Simulation summary

Crystal, Symmetry, Case, expt., Functional, Remark, Computed E_g [eV]
ScSbSe2Te, R3m, "2D slab, thickness 1 layer", -, HSE06 hybrid DFT, -, 0.96
In2Te5, Cmc21, -, -, DFT-LDA, -, 0.56
chalcopyrite AgInTe2, -, -, band gap 1.04 eV, HSE06@PBE, -, 0.85
α-cristobalite SiO2, P41212, "(001) surface, 8.8 Å film", "bulk SiO2 (α-quartz, P3121): band gap 8.9 eV", HSE06@PBE, -, 5.54
HfPb2Si3N8, Pm, -, -, revPBE, -, 0.50
hcp La(10-10), -, 12.7 Å thick, "bulk La (fcc, Fm-3m): band gap 0 eV (a metal, no gap)", DFT (PBEsol), -, 0.00
ZrHfGe2Si2, C2, -, -, DFT-LDA, -, 0.00
zinc-blende CdTe, F-43m, -, band gap 1.45 eV (cubic), DFT-LDA, -, 0.65
wurtzite AlN, P63mc, -, band gap 6.0 eV (hexagonal), revTPSS, -, 4.21
YAl2N3, Pmmm, -, -, r2SCAN meta-GGA, -, 1.90
YScF6, C2, -, -, HSE03, -, 8.02
cubic BAs, F-43m, "(110) surface, 16.9 Å film", "BAs (cubic, F-43m): band gap 2.1 eV (single crystal, (110) face, approximate, interior of cleaved surface, p-type, possible tip-induced band bending, scanning tunnelling spectroscopy)", HSE06@PBE, -, 1.03
1T-Nb2CS2, -, "2D slab, thickness 1 layer", "bulk Nb2CS2 (MXene): band gap 0 eV (a metal, no gap)", optB88-vdW, -, 0.00
PtNiZn2, -, "(110)-cut slab, film thickness ca. 9 Å, Miller indices {101} referred to the underlying tetragonal lattice", -, RPBE, -, 0.00
LiAlS2(11-20), R3m, 7.6 Å thick, -, HSE06@PBE, -, 3.66
ordered ZnS0.5Te0.5, R3m, -, ZnS0.5Te0.5 (alloy): band gap 2.36 eV, DFT (PBEsol), -, 0.27
ordered MgS0.5Te0.5, Cm, -, -, HSE06 hybrid DFT, -, 2.74
ordered CdSe0.5S0.5, Pmn21, -, -, DFT (PBE), -, 0.66
SiH, P-3m1, "2D slab, thickness 1 layer", -, HSE06@PBE, -, 2.92
cubic BaTiO3, Pm-3m, -, "band gap 3.41 eV (thermal gap from high-temperature equilibrium conductivity (above 600 C), conductivity minimum vs PO2)", DFT (PBEsol), -, 1.71
YSc2InN4, R3m, -, -, DFT (PBE), -, 0.76
cuprite-type Ag2O(111), -, 8.1 Å thick, bulk Ag2O (Pn-3m): band gap 1.35 eV (approximate), r2SCAN meta-GGA, -, 0.72
Lu2AlGaO6, R3, -, -, HSE06 hybrid DFT, -, 6.35
thenardite (Na2SO4), Fddd, -, -, DFT-LDA, -, 5.14
PtCoSi4(11-20), R-3m, 3.9 Å thick, -, DFT (PBE), -, 0.00
ordered Cd0.5Zn0.5S(11-20), R3m, 4.0 Å thick, -, PBEsol+D3(BJ), -, 2.36
Ti3Se4(0001), P63/m, 8.9 Å thick, "bulk Ti3Se4 (C2/m): band gap 0 eV (metallic, no gap)", DFT (PBE), -, 0.00
YAlSi(100), Cmcm, 4.0 Å thick, -, AM05, -, 0.00
ordered CdS0.8Se0.2, Imm2, -, -, HSE06@PBE, -, 1.72
W3MoSe3S3Te2, Pm, -, -, HSE06@PBE, -, 1.00
ordered Sn0.5Ge0.5Se, P21/m, -, -, HSE06@PBE, "doubtful: the k-points may have missed a band edge, or a crossing of bands", 1.01
NaInS2, R-3m, -, band gap 2.3 eV, HSE06@PBE, -, 2.78